Formula	Symmetry	System	Theory	Remark	Result	observed
Zn5TeSe4	I-4m2, #119	holes	r²SCAN + spin-orbit coupling	-	peak relaxation-time-normalized power factor at room temperature 12 ×10¹⁰ W/(m K² s); peak relaxation-time-normalized power factor at 600 K 32 ×10¹⁰ W/(m K² s); peak relaxation-time-normalized power factor at 900 K 48 ×10¹⁰ W/(m K² s)	-
NaScSi2O6	C2/c, #15	-	DFT-r2SCAN	-	high-frequency dielectric constant 2.95; vibrational part of the static dielectric constant 5.12; n 1.72; optical birefringence 0.029; below-gap reflectance 0.070; clamped-ion polarisability 10.7 Å³ per formula unit	refractive index = 1.715 (at 589 nm, middle principal value, optical measurement)
Ag2ZnSiO4	I-4, #82	-	r²SCAN + spin-orbit coupling	The undoped crystal's own electrons and holes change the coefficient by 10 μV/K or more up to 10¹⁸ per cm³ at 600 K and up to 10¹⁹ at 900 K, and the second set's often at heavier doping and lower temperature too. Those values, of which some even have their sign reversed, hang on the gap, and on giving electrons and holes the same relaxation time. r2SCAN usually makes a gap too narrow. HSE06 gives these bands a gap of 2.06 eV	relaxation-time-normalized electrical conductivity of the undoped crystal parallel to the a axis at 600 K 0.0041 ×10¹⁸ per Ω m s; relaxation-time-normalized electrical conductivity of the undoped crystal parallel to the a axis at 900 K 0.11 ×10¹⁸ per Ω m s; undoped conductivity σ along lattice vector c divided by scattering time τ at 600 K 0.0035 ×10¹⁸ per Ω m s; undoped conductivity σ along lattice vector c divided by scattering time τ at 900 K 0.097 ×10¹⁸ per Ω m s	-
LuCuSn	P63mc, #186	electron transport	HSE06 + spin-orbit coupling	-	300 K Seebeck coefficient when doped to 1e+18 carriers per cubic centimeter -9 μV/K; 300 K Seebeck coefficient when doped to 1e+19 carriers per cubic centimeter -9 μV/K; 300 K Seebeck coefficient when doped to 1e+20 carriers per cubic centimeter -9 μV/K; 300 K Seebeck coefficient when doped to 1e+21 carriers per cubic centimeter -8 μV/K	-
RhTe6I3	R-3c, #167	-	r²SCAN+rVV10	without LO-TO splitting	top zone-centre optical mode 202 1/cm	-
Ga3AlO6	P-1, #2	inner-shell 1s electrons of O atoms	DFT-HSE06	-	E_B measured from E_VBM 527.24 eV	-
BaAu2GeSe3S	P1, #1	temp. 300 K	r²SCAN+rVV10	-	κ_L 0.93 W/(m·K); lattice thermal conductivity without isotope scattering 0.93 W/(m·K); lattice thermal conductivity at a grain size of 100 nm 0.74 W/(m·K); lattice contribution to the thermal diffusivity 0.63 mm²/s; heat capacity at constant volume (C_v) 1.47 MJ/(m³ K); mode-heat-capacity-weighted average anharmonic linewidth as a percentage of frequency 3.3	-
TlBS2	R-3m	at 600 K	DFT-r2SCAN	-	median heat-carrier MFP 1.4 nm; median velocity of the phonons responsible for heat conduction 1.5 km/s; median phonon lifetime (heat-carrying modes) 1.0 ps	-
BaLa2Ta2N6	I4/mmm, #139	-	DFT-r2SCAN	-	average phonon frequency 301 1/cm; Debye temp. (from avg. phonon frequency) 577 K; width of the widest forbidden frequency range between phonon bands 75 1/cm; energy of zero-point lattice vibrations 55.9 meV atom⁻¹; constant-volume specific heat capacity at 298 K 0.259 J/(g K)	-
Zn2GaCr3Te8	R-3m, #166	-	r²SCAN+rVV10	may be too low, without LO-TO splitting	maximum phonon frequency 257 1/cm	-
LaBi3S6	P21/m, #11	holes	r²SCAN + spin-orbit coupling	The undoped crystal's own electrons and holes change the coefficient by 10 μV/K or more up to 10¹⁸ per cm³ at 900 K, and the second set's often at heavier doping and lower temperature too. Those values hang on the gap, and on giving electrons and holes the same relaxation time. r2SCAN usually makes a gap too narrow. HSE06 gives these bands a gap of 1.32 eV	peak relaxation-time-normalized power factor at room temperature 8.4 ×10¹⁰ W/(m K² s); peak relaxation-time-normalized power factor at 600 K 17 ×10¹⁰ W/(m K² s); peak relaxation-time-normalized power factor at 900 K 21 ×10¹⁰ W/(m K² s)	-
strontium metatantalate	Pnma, #62	electron transport	r²SCAN + spin-orbit coupling	-	300 K Seebeck coefficient when doped to 1e+18 carriers per cubic centimeter -553 μV/K; 300 K Seebeck coefficient when doped to 1e+19 carriers per cubic centimeter -356 μV/K; 300 K Seebeck coefficient when doped to 1e+20 carriers per cubic centimeter -172 μV/K; 300 K Seebeck coefficient when doped to 1e+21 carriers per cubic centimeter -60 μV/K	-